Simulation summary

When Zr2HfCN2 (P3m1, no. 156) (pressurized to 6 GPa) is calculated with TPSS, the theoretical energy gap is 0.00 eV. We ran DFT-PBE on Cs2SnClI5 (I4mm) (at 1 GPa) and found that its theoretical energy gap is 0.16 eV. Experiment gives unstrained Mg2SiO4 (forsterite, Pnma) a band gap of 7.8 eV. We ran DFT-PBE on Mg2SiO4 (Fd-3m, no. 227) (-1% biaxial strain parallel to (001)) and found that its theoretical energy gap is 5.05 eV. When TiS2 (P-3m1) is measured, the band gap is 0.3 eV (give or take 0.1, an indirect gap, at an unstated temperature, by angle-resolved photoemission, on a nearly stoichiometric sample). We ran GFN1-xTB (tight binding) on 1T-TiS2 (P-3m1) (+2% biaxial strain in the (0001) plane) (remark: doubtful: it relaxed to a cell whose proportions differ from the given one's by over 8%) and found that its theoretical energy gap is 0.00 eV. We ran GLLB-SC on ZnGaAlO4 (zinc gallium aluminum oxide) (Imma, no. 74) (+2.4% biaxial strain parallel to (001)) and found that its theoretical energy gap is 5.41 eV. In the lab, AgO (P21/c) shows a band gap of 1.1 eV (upper end of a quoted experimental range). When AgO (P21/c) is calculated with PW91 (remark: doubtful: the gap is so narrow that the bands may be crossed or inverted), the theoretical energy gap is 0.11 eV. We ran DFT-HSE06 on InGaAlP3 (indium gallium aluminum phosphide) (P3m1, no. 156) and found that its theoretical energy gap is 1.70 eV. We ran SCAN on CuScF4 (copper scandium fluoride) (R-3m, no. 166) and found that its theoretical energy gap is 0.98 eV.